When tetragonal InSb2AlN4 (P-4m2) is calculated with r2SCAN, the calculated VBM–CBM gap is 0.00 eV.
We ran PBE on ilmenite-type zinc metastannate (R-3) and found that its calculated VBM–CBM gap is 1.28 eV. Measurements on it find an optical gap of 3.7 eV (at an unstated temperature, by optical absorption).